Computed values

At the r²SCAN + SOC level, BiTaO4 [I41/a] shows a r2SCAN gap with the coupling of 3.23 eV. Experimentally, BiTaO4 (P-1) has a band gap of 3.06 eV (powder, UV-vis diffuse reflectance).
At the r2SCAN level, LaNi2Zn9 [I41/amd] shows a plasma frequency of 3.01 eV, a rms Fermi velocity of 2.89 ×10⁵ m/s, a resistivity times mean free path of 17.8 ×10⁻¹⁶ Ω m², a lowest plasma frequency of 2.89 eV, a highest plasma frequency of 3.07 eV and a resistivity times mean free path along best axis of 17.3 ×10⁻¹⁶ Ω m².